DFT results

| Compound | Symmetry | Case | Theory | Remark | Result | lab value |
|---|---|---|---|---|---|---|
| PtNi | R-3m | - | LDA+SOC | - | net spin moment 0.44 μB per atom | PtNi (disordered, Fm-3m): saturation moment per atom 0.25 μB (disordered, vibrating sample magnetometer) |
| InLi5O4 | P2/m | - | LDA | doubtful | hole conductivity effective mass (directional harmonic mean) 1.753 m_e | - |
| Br6GaRb2Sc | R-3 | - | PBEsol | - | static dielectric constant 16.9 | - |
| Br4ClISc2 | Cm | - | r2SCAN+D3(BJ) | - | V/N 31.3 Å³/atom | - |
| Al5As2Sb3 | R3m | - | HISS | - | V/N 26.4 Å³/atom | - |
| La4Se3O4 | Amm2 | -1.6% biaxial strain in the (010) plane | AM05 | - | calculated E_g^dir 1.111 eV | unstrained La4Se3O4 (Amm2): band gap 1.89 eV (diffuse reflectance) |
| Ga2GdIr2 | I4/mmm | uniaxial [001] strain of +1% | r2SCAN | - | net spin moment 1.45 μB per atom | - |
| MgZn3S2Se2 | R3m | - | r2SCAN | - | V/N 17.9 Å³/atom | - |
| AlAsB2GaSb3 | Pm | - | HSE06 | doubtful | electron effective mass 0.26 m_e | - |
| H4KPt2Rb3 | P-4m2 | - | PBEsol | - | frequency of the lowest Γ-point optical mode (negative values denote imaginary frequencies) 30.46 cm⁻¹; average high-frequency dielectric constant 3.482; orientationally averaged refractive index in the long-wavelength limit 1.866; birefringence Δn (n_e − n_o) -0.002 | - |
| C3Ca3Se | Cmmm | - | r2SCAN | - | electron effective mass 0.41 m_e | - |
| Hg2Pb2S5Zn | I-4m2 | - | r2SCAN | - | calculated E_g^dir 1.229 eV | - |
| Mg2Hg3Se3Te2 | R3m | +3% biaxial strain in the (0001) plane, other dimensions held | r2SCAN | - | frequency of the lowest Γ-point optical mode (negative values denote imaginary frequencies) 17.77 cm⁻¹ | - |
| CsSnFBr2 | P21/m | at 3 GPa | r2SCAN+SOC | - | calculated band-gap energy 3.18 eV | - |
| Li2YScI8 | C2/m | - | rVV10 | doubtful | electron effective mass 1.00 m_e | - |
| AgAsAuCs4P | Cm | - | optB88-vdW | - | V/N 35.4 Å³/atom | - |
| HIOZr | R-3m | at p = 8 GPa | MN15-L | - | calculated band-gap energy 2.48 eV | - |
| H6Li2Pd | Fm-3m | - | sX-LDA | - | calculated E_g^dir 4.069 eV | - |
| NiAs-type titanium monosulphide | - | uniaxial [1-100] strain of -1.2% | PET-MAD-S 1.6 (machine-learned potential) | - | V/N 14.8 Å³/atom | unstrained TiS (P63/mmc): volume 15.18 Å³/atom (diffraction) |
| SiF4 | I-43m | at 4 GPa | LDA | without LO-TO splitting | highest optical phonon frequency at Γ 943 cm⁻¹ | - |
| paraelectric barium aluminum oxide | - | +5.4% [1-100]/[0001] shear strain | r2SCAN+D3(BJ)-ATM | without LO-TO splitting | highest optical phonon frequency at Γ 952 cm⁻¹ | - |
| GaInMo2O8 | Imm2 | - | PBEsol | without LO-TO splitting | highest optical phonon frequency at Γ 723 cm⁻¹ | - |
| CaORu2S5 | Cm | - | MACE-MPA-0 (machine-learned potential) | doubtful: it relaxed to a cell whose proportions differ from the given one's by over 8% | formation energy per atom -0.68 eV/atom | - |
| MoN4Ti2Zr | P-6m2 | - | PBEsol | without LO-TO splitting | highest optical phonon frequency at Γ 581 cm⁻¹ | - |
| CaY2Au3 | P4/mmm | - | optB88-vdW | - | calculated band-gap energy 0.00 eV | - |
| S3Se3Sn2Zr | P3m1 | +1% (0001) biaxial strain, out-of-plane dimension fixed | PET-OMat-S+D3(BJ) (machine-learned potential) | - | frequency of the lowest Γ-point optical mode (negative values denote imaginary frequencies) 19.30 cm⁻¹ | - |
| In3Sc2Sr | P4/mmm | - | PBEsol | - | ρ × λ parallel to the c axis 56.53 10⁻¹⁶ Ω m² | - |
| CTaZr | P31m | - | HSE06 | - | density of states within about 0.2 eV of the Fermi energy 0.476 states/eV per atom | - |
| Ag2Pd3PtS6 | P-3m1 | at p = 8 GPa | r2SCAN+SOC | - | V/N 16.9 Å³/atom | - |
| Sb2Sc3Se | Immm | uniaxial [100] strain of -3.6% | r2SCAN | without LO-TO splitting | highest optical phonon frequency at Γ 248 cm⁻¹ | - |
| Hg2Mg2SeTe3 | P3m1 | - | MVS | - | hole conductivity effective mass (directional harmonic mean) 0.363 m_e | - |
| Ba2Cl6Sr | P-62m | - | LDA | - | V/N 25.7 Å³/atom | - |